Calculated properties

Pt-Cu compound PtCu3 (Pmmm) by r2SCAN -> formation energy -0.12 eV per atom; vs experimental value: PtCu3 (Pm-3m): formation enthalpy = -43.19 kJ/mol (powder, direct synthesis calorimetry)
WHfC2 (tungsten hafnium carbide) (P-6m2) by r2SCAN -> formation energy -0.20 eV per atom